- LiNbO3-type LiTaO₃, (112̄0) slab, 5.2 Å film: HSE06@PBE theoretical band gap 5.58 eV; vs expt.: bulk LiTaO3 (R3c): band gap 4.8 eV (powder, UV-vis diffuse reflectance)